According to an optimally tuned hybrid with spin-orbit coupling, pyrochlore Sn$_2$Ta$_2$O$_7$ (geometry: r2SCAN) has a calculated E$_g$ (direct) of 2.91 eV.
When MgSiO3 (R-3) is measured, the volume is 8.75 Å³/atom (diffraction). At the LAK level, akimotoite (magnesium metasilicate) shows an atomic volume of 8.8 Å³/atom.
At the revPBE+D3 level, CeOs$_4$P$_{12}$ (Im$\bar{3}$, #204) shows an elastic stiffness constant C$_{33}$ of 378 GPa, an elastic stiffness constant C$_{44}$ of 125 GPa and an elastic stiffness constant C$_{66}$ of 125 GPa.
In the lab, ZnWO4 (P2/c) shows a highest zone-centre phonon of 906.9 cm⁻¹ (Raman scattering). According to revPBE+D3, zinc tungstate (P2/c, #13) (remark: without LO-TO splitting) has a top zone-centre optical mode of 876 1/cm.